At the Boltzmann equation in r2SCAN+rVV10 level, Cd3Te2S [P3m1] shows an off-diagonal fraction κOD/κL at 300 K (BTE, r2SCAN) of 2.55 %, a κL,max/κL,min at 300 K (r2SCAN, BTE) of 1.14, a r2SCAN BTE phonon thermal conductivity κph in the direction of poorest heat conduction at 300 K of 2.85 W/m-K, an average phonon broadening relative to mode frequency at 300 K from the BTE with the r2SCAN functional of 2.87 % and an average κL at 300 K (BTE, r2SCAN) of 3.11 W/m-K.
According to HSEsol, orthorhombic ZnCd2Se3 [No. 44] has a theoretical bandgap energy of 1.61 eV. Experimentally, ZnCd2Se3 (alloy, P63mc) has a band gap of 1.99 eV (295 K, photoluminescence).
According to strained cells' stresses (r2SCAN+rVV10), CuCdAuSiTe4 [I-4] has a longitudinal modulus CL as entered in AMSET of 83 GPa.
According to Boltzmann equation in r2SCAN+rVV10, orthorhombic InScS3 [No. 36] has an off-diagonal fraction κOD/κL at 300 K (BTE, r2SCAN) of 2.24 %, a κL,max/κL,min at 300 K (r2SCAN, BTE) of 6.01, a r2SCAN BTE phonon thermal conductivity κph in the direction of poorest heat conduction at 300 K of 1.39 W/m-K, an average phonon broadening relative to mode frequency at 300 K from the BTE with the r2SCAN functional of 1.80 % and a mean phonon thermal conductivity κph at 300 K calculated using r2SCAN with van der Waals corrections of 5.23 W/m-K.